{"compound": "A-type praseodymium sesquioxide", "system": "on the r2SCAN structure", "method": "DFT-HSE06", "remark": "4f levels left out", "theoretical electronic band gap [eV]": 5.18, "lab value": "band gap = 3.8 eV (hexagonal)"}
{"compound": "wolframite-type manganese molybdate", "space_group": "P2/c, monoclinic", "system": "on the r2SCAN structure", "method": "DFT-HSE06", "remark": "on the structure from r²SCAN", "electronic part of the relative permittivity (ε_el)": 6.14}
{"compound": "BeI2", "space_group": "I41/acd", "method": "r2SCAN+D4", "mean atomic volume [A^3/atom]": 34.0, "lab value": "volume = 33.01 Å³/atom (diffraction)"}
{"compound": "α-chromium(III) oxide", "method": "AM05", "compression modulus [GPa]": 211, "lab value": "bulk modulus = 232.5 GPa"}